{"formula": "P", "case": "atomically thin sheet", "xc": "PBEsol+D3(BJ)", "average two-dimensional elastic modulus E2D [N/m]": 56.41}
{"formula": "21R-SiC", "case": "biaxial ε∥ = +1%, (11-20) plane", "xc": "GFN1-xTB (tight binding)", "effective mass of electrons [m₀]": 0.59, "measured": "unstrained SiC (phase not stated): electron mass 0.6 m_e (mean value)"}
{"formula": "trigonal InScN2", "sg": "P3m1", "xc": "DFT-LDA", "lowest q = 0 optical phonon frequency ν_opt (minus sign if imaginary) [cm⁻¹]": 123.6}
{"formula": "α-Al2O3", "sg": "R-3c", "case": "ε_biax = -3.6% in the (0001) plane, all other strains zero", "xc": "DFT (PBE)", "remark": "without LO-TO splitting", "top zone-centre optical mode [cm⁻¹]": 800, "measured": "unstrained Al2O3 (corundum, R-3c): highest zone-centre phonon 751 cm⁻¹ (ceramic, Raman backscattering)"}